Computed values

marcasite-type iron diselenide by PBE+U => volume 21.6 Å³ per atom [lab value: volume 16.51 Å³/atom (148 K, diffraction)]
marcasite iron ditelluride [Pnnm] by r2SCAN0 => volume 24.5 Å³ per atom [lab value: volume 21.44 Å³/atom (diffraction)]